Computed values

1. NaLiZnSe2 (C2/m, monoclinic), (110) surface, slab thickness = 7.6 Å: HSE06 hybrid DFT theoretical bandgap energy 3.16 eV
2. Ca4Cu (P-421c, tetragonal): DFT (PBEsol) formation energy 0.02 eV atom⁻¹
3. Na3LaCl6 (R-3, rhombohedral), neutral native Na interstitial (Na(i)), 30-atom supercell, elemental reference states: DFT (PBEsol) formation energy 0.52 eV
4. Sn3Ge3Se2Te4 (P1, triclinic), neutral Te vacancy (VTe) (site 3 of 4), 24-atom supercell, elemental reference states: rVV10 formation energy 2.19 eV
5. Mg3Y2Au4 (P-3m1, trigonal), (10-10) surface, slab thickness = 16.4 Å: r2SCAN meta-GGA (remark: doubtful: the cells may differ in a second way, such as a distortion that only some of them made, so their differences needn't come from the stated change) surface energy σ 1.03 J/m^2
6. Pr2O2Te (I4/mmm, tetragonal): DFT (PBEsol) a 3.964 Å, unit-cell parameter c 12.64 Å, ρ_calc 7.384 g cm⁻³, average nearest-neighbour interatomic distance 2.529 Å, average distance d_avg from O to the 4 nearest atoms 2.301 Å; vs measured: a = 4.054, c = 12.826 Å (powder X-ray diffraction)
7. Sc2FePt (P4/mmm, tetragonal), (110) surface, slab thickness = 9.0 Å: HSE06 hybrid DFT (remark: doubtful: it includes the strain energy of another functional's geometry) surface energy σ 0.87 J/m^2
8. Ta2RuCo5 (Cmmm): DFT (PBEsol) density of states within about 0.4 eV of the Fermi energy 1.097 states/eV per atom
9. Ga7P3As4 (R3m, rhombohedral): DFT (PBEsol) theoretical largest eigenvalue gap in the neighborhood of the Fermi level 0.809 eV, theoretical electronic gap between occupied and empty levels 0.809 eV
10. CrMnPd6 (P4/mmm, tetragonal), substitutional Mo on the Mn site (MoMn), substituted fraction x = 1/4: r2SCAN meta-GGA a 3.895 Å, unit-cell parameter c 7.804 Å, mean distance between the dopant and its 12 nearest neighbours 2.728 Å, atomic volume change ΔΩ/Ω0 0.039 %
11. Hf2Ni9As (P4/mmm, tetragonal), substitutional Nb on the Hf site (NbHf), substituted fraction x = 1/8: N12 density of states within about 0.4 eV of the Fermi energy 0.449 states/eV per atom
12. La2AsBi (R-3m, rhombohedral), (11-20) surface, slab thickness = 8.9 Å: r2SCAN+SOC electron affinity χ 3.28 eV